Computed values

When Ba4PbBr10 (I4/m, tetragonal) is calculated with r²SCAN (remark: doubtful), the harmonic mean of the directional hole effective masses is 1.050 m_0. We ran r²SCAN on BaLa2O4 (Fd-3m, cubic) and found that its harmonic mean of the directional hole effective masses is 1.340 m_0. We ran WC on RbLaS2 (R-3m, rhombohedral) and found that its harmonic mean of the directional hole effective masses is 0.772 m_0. When ZnTe (Pnma) (at 1 GPa) is calculated with PBEsol, the harmonic mean of the directional hole effective masses is 0.244 m_0. Experiment gives ZnTe (F-43m) at ambient pressure a hole mass of 0.6 m_e (300 K). We ran PBEsol+D3 on In2Ga2GeO8 (C2/m, monoclinic) (-2% (001) biaxial strain) and found that its harmonic mean of the directional hole effective masses is 3.728 m_0. We ran r2SCAN+D3(BJ) on wurtzite ZnS (+3.6% shear deformation between [1-100] and [11-20]) and found that its harmonic mean of the directional hole effective masses is 0.508 m_0, its energy difference ΔE with respect to the unstrained lattice is 2.732 meV/atom and its shear stress τ is 1.267 GPa. Measurements on unstrained ZnS (P63mc) find a hole mass of 0.49 m_e (in the basal plane, top). When LaCuOS (P4/nmm, tetragonal) (with the lattice vectors of LaCuOSe) is calculated with PBEsol+U, the harmonic mean of the directional hole effective masses is 0.723 m_0. When C4H7BrINTe2 (Cc, monoclinic) is calculated with r2SCAN+D4, the harmonic mean of the directional hole effective masses is 2.149 m_0.